First-principles data

| crystal | symmetry | functional | static relative permittivity | expt. |
|---|---|---|---|---|
| GaO6Tb3 | Cmc21 | r²SCAN | 13.4 | - |
| C2H6SeSCl2 | P21 | r2SCAN and r2SCAN+rVV10 | 7.0 | - |
| manganese(IV) sulfate | C2/m | r2SCAN+U+rVV10 and HSE06 | 7.0 | - |
| Li3VO4 | Pmn21 | r²SCAN | 6.5 | static permittivity = 6.65 (powder, microwave dielectric measurement) |
| SrLa2Fe2O7 | I4mm | r2SCAN+U and HSE06 | 72.4 | - |
| AsInS3 | Cmc21 | r2SCAN and r2SCAN+rVV10 | 40.5 | - |
| TiFeIrAl | F-43m | r²SCAN | 44.7 | - |
| GST124 | R3m | r2SCAN and r2SCAN+rVV10 | 96.6 | - |